When V2Co3Ni (Cmmm, orthorhombic) is calculated with HSE, the calculated electronic band gap is 0.00 eV. When ordered In0.2Ga0.8P0.4Sb0.6 (I-4m2, tetragonal) is calculated with GGA-PBEsol, the calculated electronic band gap is 0.00 eV. When NaGaAs (C2/m, monoclinic) (ε_biax = -3% in the (001) plane, all other strains zero) is calculated with r²SCAN, the calculated electronic band gap is 0.78 eV. We ran RS-DDH on Mg2TiO4 (P-3m1, trigonal) and found that its calculated electronic band gap is 7.25 eV. When K2CdF6 (Fm-3m, cubic) is calculated with HSE (remark: doubtful: a missing or small moment may come from starting with too little spin, or none), the calculated electronic band gap is 0.00 eV. When YRu2GeP (I4mm, tetragonal) is calculated with vdW-DF, the calculated electronic band gap is 0.00 eV. We ran HSE on MnTe (P63mc, hexagonal) (keeping the CdTe lattice) and found that its calculated electronic band gap is 1.71 eV. Experimentally, MnTe (P63mc) has a band gap of 2.5 eV (film, 100 nm, Tauc plot from transmittance and reflectance). We ran TPSSh on Bi2Te3 (C2/m, monoclinic) and found that its calculated electronic band gap is 0.86 eV. As measured, Bi2Te3 (tellurobismuthite, R-3m) has a band gap of 0.15 eV. When ordered RbMg0.5Cd0.5F3 (Fm-3m, cubic) (biaxially strained by +2.25% in the (001) plane) is calculated with GGA-PBEsol, the calculated electronic band gap is 4.92 eV. When AlB3N3Sb (R3m, rhombohedral) (keeping the AlB3N3As lattice) is calculated with HSE, the calculated electronic band gap is 0.00 eV. When RbTlS (R3m, rhombohedral) is calculated with HSE12s+SOC, the calculated electronic band gap is 2.00 eV. When BeTe (P4/nmm, tetragonal) is calculated with r2SCANh, the calculated electronic band gap is 2.71 eV. Experimentally, BeTe (F-43m) has a band gap of 2.8 eV (indirect). When CdHgZnSe3 (Cm, monoclinic) is calculated with Hartree-Fock, the calculated electronic band gap is 6.72 eV. When VWAuPt (Pmmm, orthorhombic) (keeping the VWRhPt lattice) is calculated with HSE, the calculated electronic band gap is 0.00 eV. When chalcopyrite CuInSe2 (pressurized to 1 GPa) is calculated with GGA-PBEsol, the calculated electronic band gap is 0.00 eV. Experimentally, CuInSe2 (chalcopyrite, I-42d) at ambient pressure has a band gap of 1.02 eV (approximate). We ran DSH on CuAlSe2 (P63/mmc, hexagonal) and found that its calculated electronic band gap is 2.21 eV. Experimentally, CuAlSe2 (I-42d) has a band gap of 2.61 eV (diffuse reflectance). We ran HSE on CaAg4P2 (R-3m, rhombohedral) and found that its calculated electronic band gap is 0.00 eV. When Sr2GeTe2F2 (P-4m2, tetragonal) is calculated with HSE, the calculated electronic band gap is 1.50 eV. We ran PBEsol+D3 on RbKCaSnO4 (P2/m, monoclinic) and found that its calculated electronic band gap is 2.13 eV. When CaZrIr2 (P4/mmm) is calculated with vdW-DF-cx, the calculated electronic band gap is 0.00 eV. When Cd3Hg2S3Se2 (R3m) is calculated with r²SCAN, the calculated electronic band gap is 0.31 eV. When CoNi3Cu2Sn2 (Fmmm) (at 6 GPa) is calculated with HISS, the calculated electronic band gap is 0.00 eV. We ran MS-B86bl on RbAgMg2Sb2 (P4mm, tetragonal) and found that its calculated electronic band gap is 0.00 eV. When MgPtO3 (R3c) is calculated with B3PW91, the calculated electronic band gap is 3.04 eV.